With SevenNet-0 (machine-learned potential), we obtain for Mg4Rh2PtAu [R-3m] an energy of formation of -0.62 eV/atom.

With r2SCAN, we obtain for rhombohedral Al1 B2 O6 Y1 [R-3] an energy of formation of -3.21 eV/atom.

With r2SCAN, we obtain for Zr2Hf2PtSe10 [P3m1] (remark: doubtful: it includes the strain energy of another functional's geometry) an energy of formation of -1.35 eV/atom.

With PET-OMat-S (machine-learned potential), we obtain for Y3Sc3Ga2N8 [R3m] an energy of formation of -1.34 eV/atom.

Calculations on trigonal F6 Mn1 Zn1 [P312] with PBEsol yield an energy of formation of -2.31 eV/atom.

Calculations on orthorhombic Mn1 Sc2 Ta1 [Imm2] with r2SCAN yield an energy of formation of 0.13 eV/atom.

With PBEsol, we obtain for trigonal As2 Cu3 La1 [P-3m1] an energy of formation of -0.55 eV/atom.

Calculations on tetragonal Li1 Na1 O4 W1 [I-4] with WC yield an energy of formation of -2.21 eV/atom.

In experiments on C10H8 (P21/c), the formation enthalpy is 78.53 kJ/mol, or 0.04522 eV/atom (298.15 K, combustion calorimetry). With vdW-DF3-opt2, we obtain for naphthalene (C10H8) an energy of formation of -0.01 eV/atom.

Calculations on cubic Ni2 Ta1 [Fd-3m] with r2SCAN yield an energy of formation of -0.21 eV/atom.

With PBEsol, we obtain for Co2Rh4Ni5 [P-1] an energy of formation of 0.05 eV/atom.

With MACE-MPA-0 (machine-learned potential), we obtain for Au3In4Sn [P4mm] (remark: doubtful: it relaxed to a cell whose proportions differ from the given one's by over 8%) an energy of formation of -0.10 eV/atom.